Simulation summary

Crystal & Space group & System & measured & Theory & Remark & Result \\
\hline
ScSi2NbO8 & I-4m2 & - & - & GGA-PBEsol & - & average electron effective mass 1.86 m0 \\
TiCu2Al & Fm-3m & +1.5% uniaxial strain along [110] & unstrained TiCu2Al (Fm-3m): volume = 13.66 Å³/atom (diffraction) & vdW-DF2 & - & V/N 14.6 Å³/atom \\
Ba1 Li4 Sb2 & R3̄m, no. 166 & cell parameters taken from Li₄BaAs₂ & - & HSE06 & - & calculated minimum direct band gap 1.391 eV \\
wurtz-stannite ZnCu₂SiS₄ & - & - & - & r2SCAN+D3(BJ) & - & min. optical phonon freq. at Γ (imag. as negative) 64.89 cm^-1; mean electronic dielectric constant ε∞ 6.721; long-wavelength index of refraction (isotropic average) 2.592 \\
NaLi2P & R3m & - & - & MACE-MPA-0 (machine-learned potential) & - & min. optical phonon freq. at Γ (imag. as negative) 108.5 cm^-1 \\
Cs2KLuCl6 & Fm-3m & - & - & optB88-vdW & - & ΔHf -2.48 eV per atom \\
Au1 In2 Pd1 & P3̄m1, no. 164 & -1.5% isotropic strain within the (0001) plane & - & HSE12 & - & calculated electronic band gap 0.00 eV \\
Hg1 Mg2 S5 Zn2 & I4̄m2, no. 119 & pressure: 1.5 GPa & - & HSEsol & - & calculated minimum direct band gap 2.523 eV \\
Cd1 Mg6 Te8 Zn1 & P4/mmm, no. 123 & - & - & TASK & doubtful & density of states within about 0.4 eV of the Fermi energy 0.195 states/eV per atom \\
Cd1 Cl3 Li1 & Pm3̄m, no. 221 & - & - & LDA & - & reciprocal of the direction-averaged inverse hole effective mass 0.503 m0 \\
Hf3 S2 Se2 Te2 & P3m1, no. 156 & -1.5% isotropic strain within the (0001) plane & - & r2SCAN+D3(BJ) & - & out-of-plane strain ε⊥ for the (0001) orientation 0.711 % \\
Br5 In2 K3 & I4/mmm, no. 139 & sheared by +1.12% between the [110] and [001] axes & - & PET-OMat-S (machine-learned potential) & without LO-TO splitting & top zone-centre optical mode 127 cm^-1 \\
Cl5 Cs4 Tl1 & I4, no. 79 & - & - & r²SCAN & doubtful & average electron effective mass 0.90 m0 \\
LiMgZrAu & F-43m & - & - & WC & - & calculated electronic band gap 0.21 eV \\
B4 Hf1 Y1 & P6/mmm, no. 191 & - & - & OFR2 & - & ΔHf -0.87 eV per atom \\
Nb1 Ni1 Pt2 & Pmmn, no. 59 & - & - & optB86b-vdW & - & calculated electronic band gap 0.00 eV \\
GaSb & R-3m & -1% uniaxial strain along [0001] & unstrained GaSb (zincblende, F-43m): band gap = 0.75 eV (300 K) & HSE06 & - & calculated electronic band gap 0.55 eV \\
ordered Ba₀.₈Sr₀.₂O & I4/m, no. 87 & sheared by +1.12% between the [110] and [001] axes & - & MN15 & - & calculated electronic band gap 4.95 eV \\
beta-elemental tin & I4₁/amd, no. 141 & -3.6% strain along [100], no Poisson relaxation & unstrained Sn (I41/amd): resistivity = 11.5 μΩ cm (polycrystal, 273 K, handbook value) & GGA-PBEsol & - & electron-phonon resistivity at 300 K 8.7 micro-ohm cm \\
Mn1 Pd5 & Cmmm, no. 65 & - & - & r2SCAN+rVV10 & - & net magnetization 0.95 μB/atom \\
In6PSb5 & C222 & at 1.5 GPa & - & GGA-PBEsol & - & min. optical phonon freq. at Γ (imag. as negative) 33.32 cm^-1 \\
YCu4Zn2 & I4/mmm & +1.5% biaxial strain in the (001) plane & - & r²SCAN & without LO-TO splitting & top zone-centre optical mode 271 cm^-1 \\
ordered ScMg₀.₅Zn₀.₅ & P4/mmm, no. 123 & cell parameters taken from Sc₂AgZn & - & HSE06 & - & density of states within about 0.2 eV of the Fermi energy 0.725 states/eV per atom; average electron speed at the Fermi level 3.503 10⁵ m/s \\
Cu1 Zn3 & I4/mmm, no. 139 & cell parameters taken from Au₃Cu & - & r2SCAN+SOC & - & density of states within about 0.2 eV of the Fermi energy 0.328 states/eV per atom; average electron speed at the Fermi level 10.85 10⁵ m/s \\
MgYCu2 & Fm-3m & - & - & HSE06 & - & K0 68 GPa \\
Li3 Na1 Se4 Zr1 & P4̄3m, no. 215 & - & - & WC & - & K0 19 GPa \\
Cd1 K1 Na1 O2 & C2/m, no. 12 & cell parameters taken from RbNaCdO₂ & - & MACE-MPA-0 (machine-learned potential) & - & min. optical phonon freq. at Γ (imag. as negative) 41.95 cm^-1 \\
Sn2PtWS3Se5 & Pm & - & - & rev-vdW-DF2 & doubtful: it includes the strain energy of another functional's geometry & E_mix (ref. Sn₂Pt₂S₃Se₅ and Sn₂W₂S₃Se₅, both Pm) 43.34 meV per atom \\
Ag1 S2 Y1 & P4̄2₁m, no. 113 & - & - & PET-MAD-S 1.6 (machine-learned potential) & - & min. optical phonon freq. at Γ (imag. as negative) 36.24 cm^-1; average lattice thermal conductivity at 300 K 2.176 W m⁻¹ K⁻¹; lattice thermal conductivity κ⊥ (normal to c) at 300 K 2.084 W m⁻¹ K⁻¹; lattice contribution to the c-axis thermal conductivity at 300 K 2.359 W m⁻¹ K⁻¹; orientation-averaged phonon thermal conductivity at 300 K for isotopically pure material 2.182 W m⁻¹ K⁻¹ \\
ordered Sn₀.₀₆₂₅Ge₀.₇₅Si₀.₁₈₇₅ & P3m1, no. 156 & -3% isotropic strain within the (0001) plane & - & r²SCAN & without LO-TO splitting & top zone-centre optical mode 415 cm^-1 \\
LaLi4In & Cmmm & - & - & r²SCAN & - & electron-phonon resistivity at 300 K 45.4 micro-ohm cm \\
ordered Si₀.₅Sn₀.₅ & C2/c, no. 15 & - & - & GFN1-xTB (tight binding) & - & highest Gamma-point phonon wavenumber of the calculated cell 516.0 cm^-1 \\